At the HSE06 hybrid DFT level, S_P in AlGa3P2As2 (Fmm2, no. 42) (1 in 8) shows a theoretical widest gap near the Fermi level of 1.761 eV and a theoretical gap between filled and empty levels of 0.000 eV.
At the GW (G0W0 from r2SCAN) level, PtKRbTe2 (Imm2, no. 44) shows a theoretical widest gap near the Fermi level of 1.933 eV and a theoretical gap between filled and empty levels of 1.933 eV.
According to PBEsol0, In_Ga (next to 3 As and 1 Sb) in Al2Ga5As3Sb4 (Imm2, no. 44) (1 in 10) has a theoretical widest gap near the Fermi level of 1.419 eV and a theoretical gap between filled and empty levels of 1.419 eV.
At the HSE06 hybrid DFT level, Ge_P (next to 3 Ga and 1 In) in Ga3InP2As2 (R3m, no. 160) (1 in 8) shows a theoretical widest gap near the Fermi level of 1.016 eV and a theoretical gap between filled and empty levels of 0.000 eV.
According to DD-RSH-CAM, TlCaSbCl6 (P312, no. 149) has a theoretical widest gap near the Fermi level of 5.036 eV and a theoretical gap between filled and empty levels of 5.036 eV.
At the rMS-RPBEl level, Bi substituting for Sn in a sheet of SnTeS4 (1 in 12) shows a theoretical widest gap near the Fermi level of 1.136 eV and a theoretical gap between filled and empty levels of 0.000 eV.
At the BEEF-vdW level, neutral Sb_In (site 1 of 4) in GaIn4PSb4 (Cm, no. 8) (30-atom cell) shows a theoretical widest gap near the Fermi level of 0.312 eV and a theoretical gap between filled and empty levels of 0.312 eV.
Experiment gives Y4Ba3O9 (R3) a band gap of 5.59 eV (powder, diffuse reflectance). At the DD-RSH-CAM level, Y4Ba3O9 (R3, no. 146) shows a theoretical widest gap near the Fermi level of 6.323 eV and a theoretical gap between filled and empty levels of 6.323 eV.